According to DFT-PBEsol, Y4Ag4Se3STe4 [Pm] (+5.4% shear strain between [001] and [010]) has a mean electron effective mass of 0.57 electron masses.
At the DFT (LDA) level, monoclinic AgNCO [Pm, monoclinic] (Pm configuration, 0% heteroatomic pairs) (remark: doubtful: it includes the strain energy of another functional's geometry) shows an energy relative to the P21/m order of 268.8 meV/atom.
According to TM, tetragonal HfZnN₂ [I4₁/amd, tetragonal] has a hole mass (harmonic mean over directions) of 0.571 m_e.
According to hybrid DFT (HSE06), hexagonal ZnNaP [P6̄m2, hexagonal] has a density of 3.135 g/cm³, a mean distance to the nearest neighbour of 2.626 Å, a lattice constant a of 4.016 Å, a lattice constant c of 4.525 Å and a mean distance from the Na site to its 12 nearest neighbours of 3.240 Å.
According to DD-PBE0, triclinic C₁₈H₁₀Cl₂ [P1̄, triclinic] (2 GPa) has a calculated smallest direct gap of 2.219 eV.
In the lab, unstrained FePt (P4/mmm) shows a net moment of 1.7 μB/atom. According to DFT (LDA), L10 iron platinum [P4/mmm, tetragonal] (shear strain of +4.5% between the [110] and [001] directions) has a net magnetic moment of 1.54 μB per atom.
According to rVV10, monoclinic KrF₃ [P2₁/c, monoclinic] (0.5 GPa) (remark: without LO-TO splitting) has a highest zone-center phonon frequency of 550 cm⁻¹.
According to DFT (r2SCAN), rhombohedral WMoTl₂SrO₈ [R3m, rhombohedral] has a mean electron effective mass of 2.12 electron masses.